{"formula": "B2 RuV", "sg": "Pm3̄m, No. 221", "xc": "SevenNet-l3i5 (machine-learned potential)", "volume [Å³/atom]": 13.7, "measured": "volume = 13.50 Å³/atom (diffraction)"}
{"formula": "ordered Mg₀.₅Cd₀.₅S", "sg": "Cm, No. 8", "xc": "r²SCAN", "volume [Å³/atom]": 23.9}
{"formula": "As₃Cd₂PSi₂", "sg": "C2, No. 5", "xc": "r²SCAN", "volume [Å³/atom]": 23.3}
{"formula": "AlIr₆Rh₆Ti₃", "sg": "Fmm2, No. 42", "xc": "PET-OMAD-S (machine-learned potential)", "volume [Å³/atom]": 13.8}
{"formula": "GaLa₂Ni₂", "sg": "Cmmm, No. 65", "xc": "GGA-PBEsol", "volume [Å³/atom]": 20.6}
{"formula": "As₂GaNi₇", "sg": "I4/mmm, No. 139", "xc": "PET-OMat-S (machine-learned potential)", "volume [Å³/atom]": 12.7}
{"formula": "AuGeLa₂", "sg": "P4/mmm, No. 123", "xc": "GGA-PBEsol", "volume [Å³/atom]": 25.4}
{"formula": "Cu₈GaGeZn₂", "sg": "P1̄, No. 2", "xc": "GGA-PBEsol", "volume [Å³/atom]": 12.4}
{"formula": "Nb2CSe2", "sg": "C2/m", "xc": "r²SCAN+D3(BJ)", "volume [Å³/atom]": 17.3}
{"formula": "Ni2CuSn4", "sg": "R-3m", "xc": "PET-MAD-S 1.6 (machine-learned potential)", "volume [Å³/atom]": 18.7}
{"formula": "Ir₃RhSn₂", "sg": "Pmn2₁, No. 31", "xc": "PET-MAD-S 1.6 (machine-learned potential)", "volume [Å³/atom]": 15.9}
{"formula": "Ga₂Pt₂ScZn₂", "sg": "R3̄m, No. 166", "xc": "r²SCAN", "volume [Å³/atom]": 16.3}
{"formula": "wurtzite InAs", "sg": "P63mc", "xc": "GGA-PBEsol", "volume [Å³/atom]": 28.2, "measured": "InAs (F-43m): volume = 27.79 Å³/atom (diffraction)"}
{"formula": "Ge₃Si₂Sn", "sg": "C2/m, No. 12", "xc": "SevenNet-0 (machine-learned potential)", "volume [Å³/atom]": 24.2}
{"formula": "AuErSn", "sg": "P6₃mc, No. 186", "xc": "SevenNet-0 (machine-learned potential)", "volume [Å³/atom]": 23.8, "measured": "AuErSn (F-43m): volume = 24.02 Å³/atom (diffraction)"}
{"formula": "LaSSe", "sg": "Cm, No. 8", "xc": "MACE-MPA-0+D3(BJ) (machine-learned potential)", "volume [Å³/atom]": 26.8}
{"formula": "Cd₂Hg₄S₃Se₃", "sg": "P1, No. 1", "xc": "Stillinger-Weber (force field)", "volume [Å³/atom]": 26.5}
{"formula": "LuO₈Ta₂Y", "sg": "I4̄, No. 82", "xc": "MACE-MPA-0 (machine-learned potential)", "volume [Å³/atom]": 12.5}
{"formula": "O₂Zr", "sg": "C2/m, No. 12", "xc": "GGA-PBEsol", "volume [Å³/atom]": 14.7, "measured": "O2Zr (P21/c): volume = 11.74 Å³/atom (diffraction)"}
{"formula": "WCo5Pt6", "sg": "Cmmm", "xc": "PET-OMat-S (machine-learned potential)", "volume [Å³/atom]": 13.8}
{"formula": "Ga₄Mn₇NiV₄", "sg": "P4̄3m, No. 215", "xc": "SevenNet-0 (machine-learned potential)", "volume [Å³/atom]": 12.2}
{"formula": "AlGa₃Hg₂Se₄Te₄", "sg": "C2, No. 5", "xc": "PET-OMAD-S (machine-learned potential)", "volume [Å³/atom]": 28.4}
{"formula": "ordered Cd₀.₇₅Zn₀.₂₅S", "sg": "R3m, No. 160", "xc": "r²SCAN", "volume [Å³/atom]": 23.9}
{"formula": "AgSSeY", "sg": "R3̄m, No. 166", "xc": "PET-MAD-S 1.6 (machine-learned potential)", "volume [Å³/atom]": 23.5}
{"formula": "Mg₄SSeTe₃Zn", "sg": "P1, No. 1", "xc": "r²SCAN", "volume [Å³/atom]": 28.7}
{"formula": "InRh₃", "sg": "I4/mmm, No. 139", "xc": "r²SCAN", "volume [Å³/atom]": 15.1}
{"formula": "Bi₂O₂S₃Sr₂", "sg": "C2/m, No. 12", "xc": "HSE", "volume [Å³/atom]": 22.9}
{"formula": "Al₈IrNi₂Rh₄Ru", "sg": "Imm2, No. 44", "xc": "r²SCAN", "volume [Å³/atom]": 12.9}
{"formula": "BaS₄Ti", "sg": "C2/c, No. 15", "xc": "PET-MAD-S 1.6+D3(BJ) (machine-learned potential)", "volume [Å³/atom]": 27.3}
{"formula": "Ti", "sg": "P6/mmm", "xc": "GGA-PBEsol", "volume [Å³/atom]": 16.5, "measured": "Ti (P63/mmc): volume = 17.64 Å³/atom (diffraction)"}
{"formula": "Hf2Ag7Au", "sg": "Amm2", "xc": "PET-MAD-S 1.6 (machine-learned potential)", "volume [Å³/atom]": 18.0}
{"formula": "Ge₂Nb₂Si₄Ta", "sg": "P1, No. 1", "xc": "HSE", "volume [Å³/atom]": 14.9}